Q: What does r2SCAN meta-GGA give for rhombohedral ordered Sr0.2Ca0.8O (R-3m, #166)?
A: The formation enthalpy is -3.2 eV atom⁻¹.

Q: What does r2SCAN+rVV10 fit to orders give for monoclinic MnWO4 (P2/c, #13) (transition: Néel)?
A: The paramagnetic Curie temperature θ_p by total-energy mapping of magnetic orders is -135 K.
When it is measured, the Curie-Weiss temperature is -71 K (monoclinic).

Task: estimate the r2SCAN meta-GGA result for tetragonal TaNi5Zn2 (I4/mmm, #139).
Answer: mass per unit volume 10.66 g/cm^3, ΔE vs. competing phases -7 meV atom⁻¹, E_coh 4.55 eV atom⁻¹ and N(E_F) 0.32 per eV per atom

Task: estimate the HSE06, as a correction to r2SCAN+rVV10 result for the (001) face of orthorhombic BiGaTe (Pnma, #62).
Answer: ionization energy (HSE06) 5.09 eV and EA (HSE06, most stable surface) 4.06 eV

Task: estimate the HSE06 hybrid DFT result for orthorhombic La2CuInSe5 (Pnma, #62).
Answer: computed E_g (direct) 1.43 eV, computed E_g (with SOC) 1.35 eV, mass per unit volume 6.43 g/cm^3 and ΔE vs. competing phases 15 meV atom⁻¹

Q: What does B3LYP give for rutile SnO2 (P42/mnm)?
A: The V/N is 12 A^3/atom.
As measured, SnO2 (P42/mnm) has a volume of 11.91 Å³/atom (diffraction).

Q: What does r2SCAN+rVV10 give for monoclinic Cu(C5H3O2N2)(N3) (C2/c, #15)?
A: The net magnetic moment μ is 0.0 μ_B/atom.

Task: estimate the r2SCAN meta-GGA result for the (111) surface of MnCoAl2 (I4/mmm).
Answer: surface energy γ 1.9 J/m²

Task: estimate the r2SCAN meta-GGA result for urusovite (CuAlO(AsO4)).
Answer: mass per unit volume 3.92 g/cm^3, ΔE vs. competing phases 0 meV atom⁻¹ and E_coh 4.89 eV atom⁻¹
In the lab, CuAlO(AsO4) (P21/c) shows a density of 3.93 g/cm³ (urusovite, calculated from X-ray cell).

Task: estimate the HSE06+D3 result for monoclinic Ag2MgSiS4 (Pc, #7).
Answer: V/N 21 A^3/atom

Task: estimate the r2SCAN+U+rVV10 result for 2H-AgGaO2.
Answer: modulus of rigidity 48 GPa and Young's modulus 131 GPa

Task: estimate the r2SCAN meta-GGA result for monoclinic CuBSeS (Cc, #9).
Answer: computed E_g (direct) 1.65 eV

Q: What does GGA-PBEsol give for hexagonal Y5Sb3 (P6_3/mcm, #193)?
A: The V/N is 27 A^3/atom.

Task: estimate the r2SCAN meta-GGA result for Sc3TeSe (P21/m).
Answer: modulus of rigidity 33 GPa and Young's modulus 86 GPa

Task: estimate the GGA-PBEsol result for Mn at infinite dilution in trigonal YHf2N3 (P-3m1, #164).
Answer: solution energy of Mn on the Hf site 1.12 eV, enthalpy of solution of Mn substituting for Hf at the solubility limit 1.12 eV and volume change per Mn atom substituting for Hf -1.0 Å3

Q: What does HSE06 hybrid DFT give for SrGaAlTe4 (I222)?
A: The computed E_gap is 1.5 eV.

Q: What does r2SCAN meta-GGA give for the (21-30) face of hexagonal CaPd5 (P6/mmm, #191)?
A: The surface energy γ is 1.4 J/m².

Q: What does r2SCAN meta-GGA give for the (151) surface of MoGa2 (Cmcm)?
A: The workfunction is 4.5 eV.

Task: estimate the r2SCAN meta-GGA result for a neutral missing copper atom (v(Cu)) in tetragonal Y2CuAg (P4/mmm, #123).
Answer: change in total supercell magnetisation on introducing a vacancy 0.00 μB

Q: What does r2SCAN meta-GGA give for tetragonal Cr3MnAl2 (P4mm, #99)?
A: The maximum atomic magnetic moment μ_max is 3.32 μB, the magnetisation μ_0M is 0.09 T and the magnitude of the spin polarisation of the Fermi-level density of states is 7 %.

Task: estimate the HSE06 hybrid DFT result for monoclinic Eu2Br5 (P2_1/m, #11).
Answer: computed E_gap 0.0 eV

Q: What does the study of adsorption in HSE06 (starting from r2SCAN's structures) give for the (001) surface of Sm4PdCu3 (Pmm2) (slab: large)?
A: The CO adsorption energy (HSE06) is -1.803 eV.

Q: What does r2SCAN meta-GGA give for delta-Pd2Al3?
A: The mass per unit volume is 6.14 g/cm^3, the E_coh is 4.60 eV atom⁻¹ and the N(E_F) is 0.217 per eV per atom.
As measured, it has a density of 6.132 g/cm³ (X-ray).

Task: estimate the r2SCAN+rVV10 result for the (10-12) face of NiAs-type VP.
Answer: surface energy γ 2.1 J/m²

Task: estimate the r2SCAN+rVV10 result for cubic Na8SnSb4 (Fd-3m, #227).
Answer: V/N 31 A^3/atom
Experimentally, Na8SnSb4 (Fd-3m) has a volume of 31.27 Å³/atom (diffraction).

Q: What does r2SCAN meta-GGA give for Co at infinite dilution in cubic Hf6Al2N (Fm-3m, #225)?
A: The E_sol(Co) is 0.55 eV, the E_sol(Co) at the solubility limit is 1.41 eV and the change in crystal volume on incorporating a single cobalt impurity is -3.2 Å3.

Q: What does r2SCAN meta-GGA give for orthorhombic CdInAlO4 (Imma, #74)?
A: The modulus of rigidity is 62 GPa and the Young's modulus is 165 GPa.

Q: What does r2SCAN, against HSE06's band edges give for a rhodium dopant on a titanium site (Rh(Ti)) in orthorhombic TiGeO4 (Cmmm, #65)?
A: The donor ionisation energy (E_C − E_D) is 2.02 eV, the acceptor level above the VBM is 1.61 eV and the deepest defect energy level (above the VBM or below the CBM, whichever is closer) is 1.28 eV.

Task: estimate the r2SCAN meta-GGA result for trigonal CaAg2Se2 (P-3m1, #164).
Answer: net magnetic moment μ 0.0 μ_B/atom

Q: What does an optimally tuned hybrid give for chalcopyrite MgSiP2?
A: The computed E_gap is 2.2 eV.
Experiment gives it a band gap of 2.34 eV (chalcopyrite, UV-vis-NIR transmittance).

Task: estimate the r2SCAN meta-GGA result for Ta5GeB2 (I4/mcm).
Answer: elongation of the equilibrium crystal shape 1, flatness of the equilibrium crystal shape 1.1, surface area fraction of the dominant form on the equilibrium crystal shape 33.4 %, area-weighted mean surface energy from the Wulff construction 3.00 J/m², formation energy ΔE_f for a 5 nm crystallite -0.332 eV atom⁻¹ and sphericity of the equilibrium crystal shape 0.98

Task: estimate the r2SCAN meta-GGA result for orthorhombic Fe3Ga2Ge4 (Cmcm, #63) (no spin).
Answer: V/N 14 A^3/atom